At the r2SCANh level, Al16C8TeS7 (space group I-4) shows a mean atomic volume of 16 Å^3/atom.
According to r2SCAN+U, Na4Mn2Si3O10 (space group C2/c) has a mean atomic volume of 13 Å^3/atom.
At the r2SCAN+U level, Ni15Ti4O24 (space group #164) shows a mean atomic volume of 10 Å^3/atom.
At the r2SCAN+rVV10 level, pyrargyrite Ag3SbS3 (space group #161) shows a mean atomic volume of 22 Å^3/atom. Experiment gives it a volume of 21.91 Å³/atom (diffraction).
At the r2SCAN+U level, hexagonal Rb2MnF6 shows a mean atomic volume of 16 Å^3/atom. Measurements on Rb2MnF6 (P63mc) find a volume of 15.67 Å³/atom (diffraction).
According to r2SCAN+U, CoTcSb2O6 (space group #15) has a mean atomic volume of 13 Å^3/atom.
According to r²SCAN, ZrIn2Ga (space group #139) has a mean atomic volume of 21 Å^3/atom.
At the r²SCAN level, VMnP2 (space group #26) shows a mean atomic volume of 14 Å^3/atom.
According to r²SCAN, ordered IrAs2.875P0.125 (space group #6) has a mean atomic volume of 19 Å^3/atom.
At the r²SCAN level, Zn17VW18N36 (space group #164) shows a mean atomic volume of 10 Å^3/atom.
At the HSE06+D3 level, ZnInPS (space group #160) shows a mean atomic volume of 22 Å^3/atom.
At the r²SCAN level, Mn2TiSe4 (space group #8) shows a mean atomic volume of 21 Å^3/atom.
At the r2SCAN+rVV10 level, beta-Al2TiO5 (space group #63) shows a mean atomic volume of 10 Å^3/atom.
According to r2SCAN+U, Cr2Te4O11 (space group #14) has a mean atomic volume of 15 Å^3/atom. In experiments on it, the volume is 14.93 Å³/atom (diffraction).
At the r2SCANh level, TlCu15Mo8O32 (space group #5) shows a mean atomic volume of 14 Å^3/atom.
At the r2SCAN+rVV10 level, La3RhSn2 (space group Pnma) shows a mean atomic volume of 29 Å^3/atom.